Computed values

Calculations on a sheet of In2SeS in P63mc (2 layers) with HSE06@PBE (remark: doubtful) yield an EA of 4.62 eV. With PBE0@PBE, we obtain for the (10-10) surface of wurtzite AlP in P63mc (16.8 Å film) an EA of 3.27 eV. Calculations on the (10-10) surface of YF3 in P-3m1 (13.6 Å film) with DFT (PBEsol) yield an EA of 1.75 eV. Calculations on a nanosheet of 1T-PtSSe (1-layer) with PBE+D3(BJ) (remark: doubtful) yield an EA of 4.79 eV. Calculations on the rock-salt rubidium chloride(001) surface in Fm-3m (9.8 Å thick film) with DFT (LDA) yield an EA of 1.64 eV. Experiment gives RbCl (Fm-3m) an electron affinity of 0.5 eV (film, photoelectric yield with synchrotron radiation). Calculations on the (001) surface of PbF2 in P41212 (6.0 Å film) with DFT (r2SCAN) yield an EA of 1.67 eV. Calculations on a sheet of Al3GaTe2SeS with DFT (PBEsol) yield an EA of 3.88 eV. With DFT (PBEsol), we obtain for the (100) surface of PbBr2 in P42/mnm (7.0 Å film) an EA of 3.62 eV. With HSE06@PBE, we obtain for the RbCsF2(11-20) surface in R-3m (8.4 Å thick film) an EA of 0.74 eV. With DFT (LDA), we obtain for the Zn2HgCd2S5(11-20) surface in R3m (8.0 Å thick film) an EA of 4.53 eV. With WC, we obtain for the LiNa5C6(010) surface in Imm2 (18.2 Å thick film) an EA of 1.19 eV. Calculations on the baddeleyite-type TaNO(001) surface (5.1 Å thick film) with DFT (PBEsol) yield an EA of 5.01 eV. Calculations on the (11-20) surface of rhombohedral BiAlO3 in R3c (10.8 Å film) with MS2 yield an EA of 3.40 eV. With DFT (LDA), we obtain for the (111) surface of C in Fd-3m (6.2 Å film, hydrogen-capped) an EA of 1.14 eV. With DFT (PBE), we obtain for a nanosheet of Bi2Sb4Se9 an EA of 5.00 eV. With PW91, we obtain for the HgCd2S2Te(11-20) surface in P3m1 (8.6 Å thick film) an EA of 4.31 eV. Calculations on a nanosheet of 3R-molybdenum disulfide in R3m (N = 3 layers) with DFT (LDA) (remark: doubtful) yield an EA of 4.30 eV. Experiment gives MoS2 (P63/mmc) an electron affinity of 4 eV. Calculations on a nanosheet of BiSbTe3 in Cm (N = 2 layers) with PBE+D3(BJ) yield an EA of 4.31 eV. With DFT (PBEsol), we obtain for the Ga3PAs2(100) surface in I-4m2 (5.9 Å thick film) an EA of 4.94 eV. Calculations on a nanosheet of BiSbSe3 with HSE06@PBE yield an EA of 4.84 eV. With DFT (LDA), we obtain for the brookite titanium dioxide(010) surface in Pbca (13.8 Å thick film) an EA of 5.87 eV. Experimentally, TiO2 (rutile, P42/mnm) has an electron affinity of 3.9 eV (approximate). Calculations on the (110) surface of ThSiO4 in I41/amd (5.0 Å film) with HSEsol yield an EA of 2.59 eV. With hybrid DFT (HSE06), we obtain for the (110) surface of BeTe in F-43m (11.9 Å film) an EA of 3.34 eV. Calculations on the (10-10) surface of wurtzite AlN in P63mc (5.4 Å film) with DFT (PBE) yield an EA of 3.12 eV. Experiment gives AlN (wurtzite, P63mc) an electron affinity of 1.9 eV (298 K).